ordered W0.5Mo0.5N (space group C2/m), +1% uniaxial strain parallel to [010] / PBE / volume: 10.2 Å^3/atom
HfZrNbN3 (space group I4mm) / MACE-MPA-0 (machine-learned potential) (remark: without LO-TO splitting) / top zone-centre optical mode: 494 1/cm
WPtTe4 (space group P-3m1) / PBEsol / volume: 25.0 Å^3/atom
wurtzite InAs (space group P63mc), +2% biaxial strain in the (0001) plane, other dimensions held / SevenNet-0 (machine-learned potential) / E_strain: 6.315 meV atom⁻¹ / mean in-plane stress σ∥ (positive = tensile): 1.607 GPa
ZnSnO2 (space group P4/nmm) / LDA (remark: doubtful: it includes the strain energy of another functional's geometry) / formation energy per atom: -1.39 eV per atom
Mg2CdZnS4 (space group I-42m) / PBE / formation energy per atom: -1.06 eV per atom
BiAsCr2O6 (space group R3) / PBE / volume: 12.3 Å^3/atom
Cd5Zn2SSe6 (space group R3m), +1.5% biaxial strain in the (10-10) plane / PBE / reciprocal of the direction-averaged inverse hole effective mass: 0.255 m_0
PrHg2 (space group P6/mmm), +3.6% shear strain between [1-100] and [0001] / PBE (remark: not the ground state) / DOS near EF (about ±0.2 eV): 1.913 states/eV per atom / average electron speed at the Fermi level: 1.574 10⁵ m/s / spin polarisation in the vicinity of the Fermi level: 78.82 % / maximum spin magnetic moment on a single atom: 2.255 μB / E_strain: 1.612 meV atom⁻¹ / σ_shear: 0.584 GPa
PbBiO2Cl (space group Cmcm), under biaxial strain of -3% in the (100) plane / PBEsol / E_strain: 15.12 meV atom⁻¹ / mean in-plane stress σ∥ (positive = tensile): -4.236 GPa
Ag2Mg2CS (space group P4mm) / PBEsol / CBM effective mass: 0.12 m_0
ordered GeS0.5Se0.5 (space group Pmn21), under biaxial strain of +2.4% in the (010) plane / HSE06@PBE / theoretical energy band gap: 1.63 eV [lab value: unstrained GeS0.5Se0.5 (alloy, Pnma): band gap = 1.38 eV (polarised absorption and photoreflectance)]